Calculated properties

compound & symmetry & case & method & remark & result & expt. \\
\hline
C4H12F4O2S2Sn2 & P-1 & at 1.5 GPa & r²SCAN+D3(BJ) & - & minimum optical phonon frequency ω_min at the Γ point (imaginary modes negative) 58.97 cm^-1 & - \\
ordered In₀.₈₇₅Ga₀.₁₂₅Se₀.₆₂₅S₀.₃₇₅ & P3m1, #156 & - & rVV10 & without LO-TO splitting & highest optical phonon frequency at Γ 266 cm^-1 & - \\
InSeBr & P3m1 & - & OFR2 & - & lowest photon energy hν with α ≥ 10 μm⁻¹ 2.590 eV; 589 nm reflectivity 24.43 %; real part of the complex refractive index at 589 nm 2.950; optical constant k at λ = 589 nm 0.117; real part of the complex refractive index at 193 nm 1.606; optical constant k at λ = 193 nm 1.706 & - \\
CoPtNi₂Si₅ & Imm2, #44 & +4.5% biaxial strain in the (001) plane & TM & - & electronic DOS in a window of about ±0.2 eV centered on the Fermi energy 0.422 states/eV per atom & - \\
β-Li₃TaO₄ & C2/c, #15 & at 10 GPa & PBEsol & doubtful & directional harmonic mean hole mass ⟨1/mh*⟩⁻¹ 1.679 m0 & - \\
Mg2BeCd3Te6 & P3m1 & -1.5% biaxial strain in the (0001) plane & mBJ & - & electron band mass 0.20 m0 & - \\
LaFeGa₅ & P4/mmm, #123 & on the lattice of UFeGa5 & HSE03 & - & electronic DOS in a window of about ±0.2 eV centered on the Fermi energy 0.346 states/eV per atom & - \\
K2AgAuS2 & P-6m2 & - & r²SCAN+D3(BJ)-ATM & - & enthalpy of formation -0.81 eV per atom & - \\
CoIr₃ & Pm3̄m, #221 & -2.4% biaxial strain in the (001) plane & r²SCAN & - & volume 13.0 Å^3/atom & - \\
CoSi2 & P6/mmm & - & OFR2 & - & volume 12.1 Å^3/atom & CoSi2 (Fm-3m): volume 12.87 Å³/atom (diffraction) \\
LaLuN₂ & P4/mmm, #123 & - & PET-OMat-S (machine-learned potential) & - & volume 16.2 Å^3/atom & - \\
CoSnCl₆ & R3̄, #148 & - & r²SCAN & - & B0 33 GPa & - \\
HfPtS₄ & P1, #1 & at 3 GPa & LDA & - & electron band mass 0.64 m0 & - \\
Sr₂Fe₂BiSbN & Cm, #8 & on the lattice of Sr2Fe2BiAsN & HSE06 & - & electronic DOS in a window of about ±0.2 eV centered on the Fermi energy 0.102 states/eV per atom; electron spin polarization in an energy window around EF -0.82 %; maximum site-projected spin moment 2.864 Bohr magnetons & - \\
Ni₂CoSn & F4̄3m, #216 & - & AM05 & - & electronic DOS in a window of about ±0.2 eV centered on the Fermi energy 1.537 states/eV per atom; Fermi-surface average of vF 1.843 10⁵ m/s; electron spin polarization in an energy window around EF -53.26 %; maximum site-projected spin moment 0.774 Bohr magnetons & - \\
Mo₂WPt₆Cu₃ & Cmmm, #65 & -2% biaxial strain in the (001) plane & PBEsol & - & volume 13.8 Å^3/atom & - \\
La₂TbAg & Imm2, #44 & - & PBEsol & not the ground state & enthalpy of formation -0.09 eV per atom & - \\
NbCrN & P4/nmm & - & PBEsol & - & volume 10.9 Å^3/atom & volume 11.36 Å³/atom (diffraction) \\
MnAl4 & I4/m & - & HSE06 & doubtful & minimum optical phonon frequency ω_min at the Γ point (imaginary modes negative) 175.0 cm^-1 & - \\
BaSrHgSn & F4̄3m, #216 & - & r²SCAN & - & polycrystalline shear modulus in the Voigt-Reuss-Hill approximation 21.10 GPa; Young's modulus (Voigt–Reuss–Hill average) 51.54 GPa; C11 58.92 GPa; C12 16.72 GPa; C44 21.11 GPa & - \\
HfNbSe4 & P-3m1 & - & r²SCAN+rVV10 & - & electronic DOS in a window of about ±0.4 eV centered on the Fermi energy 0.355 states/eV per atom & - \\
NbMoO₅ & P4/nmm, #129 & - & AM05 & - & electronic DOS in a window of about ±0.4 eV centered on the Fermi energy 0.302 states/eV per atom & - \\
Nb₃TeSe₅ & Cm, #8 & - & r²SCAN+D3(BJ) & - & calculated E_gap 0.00 eV & - \\
1T-NbSe₂ & - & -1.2% uniaxial strain along [1-100] & PBEsol+DMFT & - & maximum long-time d-shell magnetic moment in the paramagnetic phase 0.161 Bohr magnetons; max. d-shell μ_inst 1.707 Bohr magnetons; mass enhancement m*/m 1.121 & - \\